Benchmark for PdSe2 (Pbca)

Density: calculated: rev-vdW-DF2 7.273 g/cm³; DFT-PBEsol 7.542 g/cm³ | expt.: 6.77 g/cm³ (distorted pyrite-type orthorhombic)
Band gap: calculated: optB86b-vdW 0.00 eV; rev-vdW-DF2 0.00 eV; DFT-PBEsol 0.00 eV; DFT (LDA) 0.00 eV; TPSS 0.00 eV; optPBE-vdW 0.00 eV; DFT-r2SCAN 0.00 eV; SCAN 0.00 eV | expt.: 0.49 eV (layered pentagonal, 300 K, photoconductor spectral response)
Volume: calculated: optPBE-vdW 20.97 Å³/atom; DFT-r2SCAN 20.21 Å³/atom; optB86b-vdW 20.09 Å³/atom; DFT-PBEsol 19.4 Å³/atom; rev-vdW-DF2 20.12 Å³/atom; DFT (LDA) 19.17 Å³/atom | expt.: 21.20 Å³/atom (diffraction)